How well do first-principles methods describe mawbyite (PbFe2(AsO4)2(OH)2)?

Volume. Calculations give 11.57 Å³/atom with DFT-r2SCAN, 12.08 Å³/atom with PET-OMat-S (machine-learned potential), 11.62 Å³/atom with r2SCAN+U and 12.05 Å³/atom with DFT-PBE. Measurements give 11.50 Å³/atom (diffraction).